Task: estimate the DFT-HSE06 result for ThCaLi2Te4 (P2/m).
Answer: calculated lowest direct band-gap energy E_dir 1.563 eV, modulus of rigidity (Hill average) 16.79 GPa, Young's modulus E in the Hill approximation 42.66 GPa, νH 0.270, polycrystalline longitudinal sound velocity 3.115 km/s and transverse elastic wave velocity in the polycrystal 1.748 km/s

Task: estimate the r²SCAN+D4 result for InTe (R3m) (-1.5% biaxial strain in the (0001) plane).
Answer: calculated lowest direct band-gap energy E_dir 1.076 eV
Experimentally, unstrained InTe (I4/mcm) has a band gap of 0.22 eV (polycrystal, optical absorption).

Task: estimate the r²SCAN0 result for BeZn3Se4 (Pm) (+2.4% biaxial strain in the (010) plane, other dimensions held).
Answer: calculated lowest direct band-gap energy E_dir 3.601 eV

Q: What does DFT-HSE06 give for AlNaS2 (P-4m2)?
A: The calculated lowest direct band-gap energy E_dir is 3.759 eV.

Task: estimate the HSE12s result for ordered BeCdS0.5Te1.5 (Pmm2).
Answer: calculated lowest direct band-gap energy E_dir 1.931 eV

Q: What does DFT-HSE06 give for Na2PbSnCl6 (R3) (-3% uniaxial strain along [0001])?
A: The calculated lowest direct band-gap energy E_dir is 4.475 eV.

Q: What does DFT-HSE06 give for rhombohedral Al4C3 (R-3m) (under uniaxial strain of +2.4% in the [11-20] direction, other dimensions fixed)?
A: The calculated lowest direct band-gap energy E_dir is 2.875 eV.

Q: What does HSEsol give for AlSiSe (R-3m)?
A: The calculated lowest direct band-gap energy E_dir is 2.210 eV.

Task: estimate the DFT-HSE06 result for ordered CdS0.25Se0.75 (P-43m).
Answer: calculated lowest direct band-gap energy E_dir 1.621 eV

Q: What does DFT-HSE06 give for AlWO4 (C2/m)?
A: The calculated lowest direct band-gap energy E_dir is 2.393 eV.

Task: estimate the DFT (LDA) result for SnRhTa (F-43m).
Answer: calculated lowest direct band-gap energy E_dir 1.349 eV

Q: What does WC give for ordered Ge0.25Si0.75 (R3m) (under biaxial strain of -0.8% in the (0001) plane)?
A: The calculated lowest direct band-gap energy E_dir is 1.171 eV.

Task: estimate the HISS+SOC result for SnSrK2Te4 (I-42m) (under uniaxial strain of +1.5% in the [100] direction, other dimensions fixed).
Answer: calculated lowest direct band-gap energy E_dir 1.921 eV

Q: What does DD-r²SCANH give for ordered In0.75Ga0.25P0.75As0.25 (Amm2) (under biaxial strain of +3% in the (001) plane)?
A: The calculated lowest direct band-gap energy E_dir is 0.978 eV.

Task: estimate the DFT-HSE06 result for ZnGaInO4 (R3m) (at a pressure of 2.5 GPa).
Answer: calculated lowest direct band-gap energy E_dir 3.079 eV
Experiment gives ZnGaInO4 (R-3m) at ambient pressure a band gap of 3.5 eV (single crystal).

Q: What does DFT-HSE06 give for Ga8P4As3Sb (P3m1)?
A: The calculated lowest direct band-gap energy E_dir is 0.429 eV and the directionally averaged hole effective mass (harmonic mean) is 0.223 m₀.